## CeCl6InMn (P4_2nm, tetragonal)
r2SCAN+U results
maximum local moment m_max: 4.52 μ_B
saturation magnetisation μ_0M_s: 0.25 T
E(lowest non-FM order) − E(FM): 1 meV per magnetic atom

## FeIr (Pm-3m)
DFT-r2SCAN results
maximum local moment m_max: 3.35 μ_B
saturation magnetisation μ_0M_s: 0.00 T
absolute DOS spin polarization at EF: 0.00 %
E(lowest non-FM order) − E(FM): -137 meV per magnetic atom

## Mn2Rh2S5 (Cmcm, orthorhombic)
r2SCAN+rVV10 results
maximum local moment m_max: 4.22 μ_B
saturation magnetisation μ_0M_s: 0.00 T
E(lowest non-FM order) − E(FM): -59 meV per magnetic atom

## CrNb4Se8 (P6_3/mmc, hexagonal)
r2SCAN+rVV10 results
maximum local moment m_max: 2.88 μ_B
saturation magnetisation μ_0M_s: 0.00 T
absolute DOS spin polarization at EF: 0.00 %
E(lowest non-FM order) − E(FM): -14 meV per magnetic atom

## Li2V2P6O18·14H2O (P1)
r2SCAN+U results
remark: the magnetic order is undecided
maximum local moment m_max: 2.29 μ_B
saturation magnetisation μ_0M_s: 0.11 T
E(lowest non-FM order) − E(FM): 0.0 meV per magnetic atom

## cubic elpasolite Cs2EuF6Na
r2SCAN+rVV10 results
remark: the magnetic order is undecided
maximum local moment m_max: 5.88 μ_B
saturation magnetisation μ_0M_s: 0.38 T
E(lowest non-FM order) − E(FM): 0.0 meV per magnetic atom

## Fe3AlN4 (P-43m)
DFT-r2SCAN results
maximum local moment m_max: 3.35 μ_B
saturation magnetisation μ_0M_s: 0.00 T
E(lowest non-FM order) − E(FM): -626 meV per magnetic atom

## IrO5Ru (Pmn2_1, orthorhombic)
r2SCAN+rVV10 results
maximum local moment m_max: 0.57 μ_B
saturation magnetisation μ_0M_s: 0.00 T
absolute DOS spin polarization at EF: 0.00 %
E(lowest non-FM order) − E(FM): -27 meV per magnetic atom

## Co3NiU5 (P3m1, trigonal)
DFT-r2SCAN results
remark: the magnetic order is undecided
maximum local moment m_max: 1.02 μ_B
saturation magnetisation μ_0M_s: 0.39 T
absolute DOS spin polarization at EF: 33 %

## Ca5P4V (P2_1/m, monoclinic)
DFT-r2SCAN results
maximum local moment m_max: 2.32 μ_B
saturation magnetisation μ_0M_s: 0.00 T
E(lowest non-FM order) − E(FM): -5 meV per magnetic atom

## BMn2 (P6_222, hexagonal)
DFT-r2SCAN results
maximum local moment m_max: 2.55 μ_B
saturation magnetisation μ_0M_s: 0.00 T
absolute DOS spin polarization at EF: 0.00 %
E(lowest non-FM order) − E(FM): -315 meV per magnetic atom

## Cs23Ti12O35 (P1)
r2SCAN+U results
remark: the magnetic order is undecided
maximum local moment m_max: 0.36 μ_B
saturation magnetisation μ_0M_s: 0.01 T
E(lowest non-FM order) − E(FM): 0.0 meV per magnetic atom

## CrFeO3 (R3c, rhombohedral)
r2SCAN+U results
maximum local moment m_max: 3.89 μ_B
saturation magnetisation μ_0M_s: 0.00 T
E(lowest non-FM order) − E(FM): -140 meV per magnetic atom

## cubic O3RuSr (Pm-3m, cubic)
DFT-r2SCAN results
maximum local moment m_max: 1.17 μ_B
saturation magnetisation μ_0M_s: 0.40 T
absolute DOS spin polarization at EF: 66 %
E(lowest non-FM order) − E(FM): 18 meV per magnetic atom
lab value: O3RuSr (Pnma): ordered moment = 1.4 μB (for Ru, neutron powder diffraction), saturation magnetisation = 0.2 T

## CaMoNiO6 (Pc, monoclinic)
r2SCAN+U results
maximum local moment m_max: 1.67 μ_B
saturation magnetisation μ_0M_s: 0.00 T
E(lowest non-FM order) − E(FM): -16 meV per magnetic atom

## Na2NbSe3 (P6_3/mcm, hexagonal)
r2SCAN+rVV10 results
maximum local moment m_max: 0.69 μ_B
saturation magnetisation μ_0M_s: 0.00 T
E(lowest non-FM order) − E(FM): -1 meV per magnetic atom

## CaLa3Mg5 (P4/nmm, tetragonal)
DFT-r2SCAN results
remark: the magnetic order is undecided
maximum local moment m_max: 0.16 μ_B
saturation magnetisation μ_0M_s: 0.01 T
absolute DOS spin polarization at EF: 1 %
E(lowest non-FM order) − E(FM): -1 meV per magnetic atom

## Be4NiO5 (Pmn2_1, orthorhombic)
r2SCAN+U results
maximum local moment m_max: 1.62 μ_B
saturation magnetisation μ_0M_s: 0.00 T
E(lowest non-FM order) − E(FM): -18 meV per magnetic atom

## MgNiO2 (R-3m, rhombohedral)
r2SCAN+U results
maximum local moment m_max: 1.69 μ_B
saturation magnetisation μ_0M_s: 0.00 T
E(lowest non-FM order) − E(FM): -3 meV per magnetic atom

## Fe2Ge8Mg11Mn8O40V (R-3m, rhombohedral)
r2SCAN+U results
remark: the magnetic order is undecided
maximum local moment m_max: 4.19 μ_B
saturation magnetisation μ_0M_s: 0.17 T
E(lowest non-FM order) − E(FM): -143 meV per magnetic atom

## Co2Ge2Mn (P-3m1, trigonal)
DFT-r2SCAN results
maximum local moment m_max: 3.35 μ_B
saturation magnetisation μ_0M_s: 0.00 T
absolute DOS spin polarization at EF: 0.00 %
E(lowest non-FM order) − E(FM): -31 meV per magnetic atom

## NSc7 (P6_3/mmc, hexagonal)
DFT-r2SCAN results
remark: the magnetic order is undecided
maximum local moment m_max: 0.44 μ_B
saturation magnetisation μ_0M_s: 0.21 T
absolute DOS spin polarization at EF: 2 %
E(lowest non-FM order) − E(FM): 0.0 meV per magnetic atom

## MnO4Sr (I4_1/a, tetragonal)
DFT-r2SCAN results
maximum local moment m_max: 0.80 μ_B
saturation magnetisation μ_0M_s: 0.14 T
absolute DOS spin polarization at EF: 100 %
E(lowest non-FM order) − E(FM): 5 meV per magnetic atom

## Sr2Fe3PoO6 (P42/mmc)
DFT-r2SCAN results
remark: the magnetic order is undecided
maximum local moment m_max: 3.50 μ_B
saturation magnetisation μ_0M_s: 0.00 T
E(lowest non-FM order) − E(FM): -482 meV per magnetic atom

## CoMnGaCrN4 (P3m1)
DFT-r2SCAN results
maximum local moment m_max: 2.81 μ_B
saturation magnetisation μ_0M_s: 0.00 T
E(lowest non-FM order) − E(FM): -54 meV per magnetic atom

## B2 RuV
DFT-r2SCAN results
maximum local moment m_max: 0.93 μ_B
saturation magnetisation μ_0M_s: 0.35 T
absolute DOS spin polarization at EF: 70 %
E(lowest non-FM order) − E(FM): 43 meV per magnetic atom

## Zn3MnVN4 (Pmn21)
DFT-r2SCAN results
maximum local moment m_max: 3.20 μ_B
saturation magnetisation μ_0M_s: 0.06 T
absolute DOS spin polarization at EF: 32 %
E(lowest non-FM order) − E(FM): -141 meV per magnetic atom

## CoCuIn2Se5 (P1, triclinic)
r2SCAN+rVV10 results
remark: the magnetic order is undecided
maximum local moment m_max: 1.01 μ_B
saturation magnetisation μ_0M_s: 0.01 T
absolute DOS spin polarization at EF: 4 %
E(lowest non-FM order) − E(FM): 0.0 meV per magnetic atom

## VZnZr (P-4m2, tetragonal)
DFT-r2SCAN results
maximum local moment m_max: 0.99 μ_B
saturation magnetisation μ_0M_s: 0.00 T
absolute DOS spin polarization at EF: 0.00 %

## Nb2O6V (P4_2/mnm, tetragonal)
r2SCAN+U results
maximum local moment m_max: 2.04 μ_B
saturation magnetisation μ_0M_s: 0.00 T
E(lowest non-FM order) − E(FM): -13 meV per magnetic atom

## BY5 (Pmc2_1, orthorhombic)
DFT-r2SCAN results
remark: the magnetic order is undecided
maximum local moment m_max: 0.41 μ_B
saturation magnetisation μ_0M_s: 0.21 T
absolute DOS spin polarization at EF: 1 %
E(lowest non-FM order) − E(FM): 0.0 meV per magnetic atom

## Ga2GeMn6 (C2/m, monoclinic)
DFT-r2SCAN results
maximum local moment m_max: 3.63 μ_B
saturation magnetisation μ_0M_s: 0.00 T
absolute DOS spin polarization at EF: 0.00 %
E(lowest non-FM order) − E(FM): -113 meV per magnetic atom